{"compound": "AuInSe2 (gold indium selenide)", "space_group": "I-42m", "system": "temperature: 300, carriers: electrons, doping: 19", "method": "AMSET in r2SCAN with spin-orbit coupling", "μn at 300 K from AMSET [cm²/Vs]": 40, "Seebeck coefficient calculated with AMSET at 300 K and an electron concentration of 10¹⁹ cm⁻³ [μV K⁻¹]": -208, "maximum n-type power factor at 300 K (AMSET) [μW/(cm K²)]": 5.5}
{"compound": "Pd4B (palladium boride)", "space_group": "P4_122", "method": "r²SCAN", "modulus of rigidity (G) [GPa]": 37, "Young's modulus (Y) [GPa]": 103}
{"compound": "ZnBe3Te4 (zinc beryllium telluride)", "space_group": "P-43m", "system": "hydrogen in an interstitial position (H_i)", "method": "the study of a defect in DD-RSH-CAM (with r2SCAN's lattice and size correction)", "DD-RSH-CAM donor ionization energy [eV]": 2.04, "DD-RSH-CAM acceptor transition level of the defect relative to the valence band maximum [eV]": 0.96, "deepest defect level from the nearest band edge (DD-RSH-CAM) [eV]": 0.96, "formation energy of interstitial H⁺ with the Fermi level at the valence band maximum (DD-RSH-CAM, H2 gas reference) [eV]": 1.28}
{"compound": "CsAg2VSe3S", "space_group": "C2", "system": "elements: metals", "method": "r²SCAN", "minimum anti-site pair energy [eV]": 1.31}
{"compound": "NaGeB3", "space_group": "R-3m", "system": "hydrogen in an interstitial position (H_i)", "method": "r2SCAN+rVV10, against HSE06's band edges", "donor ionisation energy (EC − ED) [eV]": 1.55, "acceptor transition level relative to the valence band maximum [eV]": 1.79, "deepest defect energy level (above the VBM or below the CBM, whichever is closer) [eV]": 1.55, "formation energy of interstitial H⁺ with the Fermi level at the valence band maximum [eV]": 0.78}
{"compound": "CaMn2O4 (calcium manganese oxide)", "space_group": "Fddd", "method": "r2SCANh", "formation energy [eV atom⁻¹]": -2.46}
{"compound": "HfTaB4", "space_group": "Immm", "method": "r²SCAN", "V/N [Å^3/atom]": 9.5}
{"compound": "MoCr3Ge4 (molybdenum chromium germanide)", "space_group": "R3", "method": "GGA-PBEsol", "modulus of rigidity (G) [GPa]": 97, "Young's modulus (Y) [GPa]": 245}
{"compound": "Co8NiCu6 intermetallic", "space_group": "P-3m1", "method": "r²SCAN", "modulus of rigidity (G) [GPa]": 82, "Young's modulus (Y) [GPa]": 215}
{"compound": "Sr2CdTeO6", "space_group": "P2_1/c", "method": "r2SCAN+U, scaled to measurement", "Mn²⁺ luminescence energy from r2SCAN+U [eV]": 2.19}
{"compound": "Hg3CdS4 (mercury cadmium sulfide)", "space_group": "I-42m", "method": "HSE", "calculated lowest direct bandgap [eV]": 0.82}
{"compound": "NiFe4Te4 (nickel iron telluride)", "space_group": "Pmm2", "method": "r²SCAN", "volumetric mass density [g cm⁻³]": 6.73, "cohesive energy [eV atom⁻¹]": 3.68, "density of states at the Fermi level [per eV per atom]": 0.327}
{"compound": "MoIn16Al15Sb31Te", "space_group": "Cm", "method": "r2SCAN+rVV10", "volumetric mass density [g cm⁻³]": 5.08, "energy relative to competing phases [meV/atom]": 54, "cohesive energy [eV atom⁻¹]": 3.20, "density of states at the Fermi level [per eV per atom]": 0.00}
{"compound": "Ti20Ga9Sn6 intermetallic", "space_group": "P6_3/mcm", "method": "r²SCAN", "volumetric mass density [g cm⁻³]": 6.32, "energy relative to competing phases [meV/atom]": 31, "cohesive energy [eV atom⁻¹]": 4.44, "density of states at the Fermi level [per eV per atom]": 0.55}
{"compound": "Mo4C3 (molybdenum carbide)", "space_group": "P6_3/mmc", "system": "(0001) slab", "method": "r²SCAN", "specific surface energy [J m⁻²]": 2.53}
{"compound": "InTe (indium telluride)", "space_group": "P6_3/mmc", "method": "r2SCAN+rVV10", "formation energy [eV atom⁻¹]": -0.44, "observed": "InTe (I4/mcm): formation enthalpy = -71.2 kJ/mol (298.15 K, direct synthesis in a calorimetric bomb)"}
{"compound": "CsScO2", "space_group": "P4/nmm", "method": "HSE", "calculated energy gap [eV]": 5.15}
{"compound": "pyrochlore Gd2Ge2O7", "system": "compare: structure", "method": "GGA-PBEsol", "PBEsol equilibrium volume [Å^3/atom]": 11.33, "E_form at the PBEsol level [eV atom⁻¹]": -2.655, "largest atomic magnetic moment calculated with the PBEsol functional [μ_B]": 6.73, "observed": "Gd2Ge2O7 (P1): volume = 13.02 Å³/atom (diffraction)"}
{"compound": "Sc2RuSn intermetallic", "space_group": "Fm-3m", "method": "r²SCAN", "maximum local moment m_max [μ_B]": 0.65, "Js [T]": 0.00, "absolute spin polarisation at the Fermi level [%]": 0.00, "ferromagnetic stabilization energy relative to the lowest competing magnetic order [meV per magnetic atom]": -9}
{"compound": "Zn10Pt3O16 (zinc platinum oxide)", "space_group": "Pmmm", "method": "HSE", "magnetic moment per atom [Bohr magnetons per atom]": 0.00}
{"compound": "Ni3Ge2 (nickel germanide)", "space_group": "P-6m2", "method": "r²SCAN", "formation energy [eV atom⁻¹]": -0.22}
{"compound": "SnTa2O6 (tin tantalum oxide)", "space_group": "P31m", "method": "HSE", "calculated energy gap [eV]": 3.08}
{"compound": "Ca3MgSe4 (calcium magnesium selenide)", "space_group": "Cmmm", "method": "r2SCAN+rVV10", "volumetric mass density [g cm⁻³]": 3.91, "energy relative to competing phases [meV/atom]": 27, "cohesive energy [eV atom⁻¹]": 4.50}
{"compound": "Mg2ScAlO5 (magnesium scandium aluminum oxide)", "space_group": "R3m", "method": "r²SCAN", "formation energy [eV atom⁻¹]": -3.27}